DFT-HSE06 gives rhombohedral Sc₂Bi₃Sb₃S₁₂ (#146) (remark: doubtful: it includes the strain energy of another functional's geometry) an E_mix (ref. ScBi₃S₆ and ScSb₃S₆, both R3̄) of 1.195 meV per atom.

DFT-r2SCAN gives cubic SrMg intermetallic (#221) an a-axis lattice constant of 4.197 Å, a density of 2.514 g/cm³ and a ⟨d_NN⟩ of 3.635 Å.

vdW-DF2 predicts that InPO4 (F-43m) (remark: doubtful) has a direction-averaged hole mass m_h (harmonic mean) of 3.244 m_e.

SCAN predicts that calcite CaCO₃ (#167) has a computed electronic band gap of 5.75 eV.

DFT-HSE06 gives tetragonal ordered Na₁.₅Li₀.₅Se (#115) an a-axis lattice constant of 4.685 Å, a unit-cell edge length c of 6.627 Å, a density of 2.670 g/cm³ and a ⟨d_NN⟩ of 2.853 Å.

DFT-r2SCAN predicts that hexagonal close-packed Lu (+3% biaxial strain in the (11-20) plane) has an out-of-plane strain normal to (112̄0) of -1.630 %.

PBEsol+DMFT predicts that monoclinic MoPt₅ intermetallic (#10) has a computed electronic band gap of 0.00 eV.

DFT-PBEsol predicts that trigonal ordered Zr₁.₅Ti₀.₅BiP (#156) has a mean density of states in a window of roughly ±0.2 eV centred on E_F of 0.328 states/eV per atom.

DFT-PBEsol gives hexagonal NaAcSbH (#187) a computed electronic band gap of 0.57 eV.

DFT-PBEsol predicts that rhombohedral Na₂SiTeO₆ (#146) has a wavenumber of the lowest-lying optical phonon at the Brillouin zone centre (negative if imaginary) of 185.9 cm^-1, an average high-frequency dielectric constant of 3.225, a n_∞ (orientational average) of 1.796 and a birefringence Δn (n_e − n_o) of -0.232.

r2SCAN+D3(BJ)-ATM predicts that orthorhombic MoP₂ (molybdenum phosphide) (#36) has a computed electronic band gap of 0.00 eV. As measured, it has a band gap of 0 eV (orthorhombic Cmc21, metallic, no gap).

r2SCAN+D3(BJ) predicts that monoclinic GeBiTe₂Se (#5) (-1% biaxial strain in the (001) plane) has a volume of 32.0 A^3/atom.